Computed values

ordered W0.2Mo0.8 (space group Fmmm), sheared by +5.4% between the [001] and [010] axes; EAM (force field); strain-induced change in total energy 20.57 meV/atom; σ_shear 7.577 GPa
Zn2TiMnO6 (space group P4/mmm), lattice parameters set to Cd2TiMnO6 values; DFT-PBE; nearest-neighbor distance averaged over all atoms 2.021 angstrom; avg. NN distance at the Zn site (12 neighbors) 2.713 angstrom
rock-salt germanium selenide; DFT-PBE; E_f -0.21 eV/atom; vs measured: GeSe (Pnma): formation enthalpy -50.3 kJ/mol (298.15 K)
MgZn2Se3 (space group Imm2), ε_[001] = +1.5%, uniaxial; GLLB-SC; computed energy band gap 3.02 eV
MgBr2 (magnesium bromide), two-dimensional structure; PW91; IP 7.47 eV
YAlGa4N6 (space group Cm); DFT-PBE; orientationally averaged effective hole mass (harmonic average) 1.521 m₀
Bi2AlGaO6 (space group R3); r2SCAN+rVV10; orientationally averaged effective hole mass (harmonic average) 1.628 m₀
SnGe2Si5 (space group P3m1); DFT-r2SCAN; volume per atom 22.3 Å^3/atom
Sr2GaSbO6 (space group Fm-3m); DFT-PBE; orientationally averaged effective hole mass (harmonic average) 1.000 m₀
B20 nickel monosilicide (space group P2_13), biaxially strained by -1.6% in the (001) plane; PET-MAD-S 1.6 (machine-learned potential); strain-induced change in total energy 0.291 meV/atom; average in-plane stress (tensile positive) -0.049 GPa
Y4InN5 (space group R-3m); DFT-r2SCAN; computed smallest valence-to-conduction band gap at the same k-point 1.576 eV
ordered Mg0.25Zn0.75O (space group Cm), sheared by +3.6% between the [010] and [100] axes; HSE06@PBE; computed smallest valence-to-conduction band gap at the same k-point 3.076 eV; vs measured: Mg0.25Zn0.75O (alloy, P63mc): band gap 3.83 eV (film, optical absorption)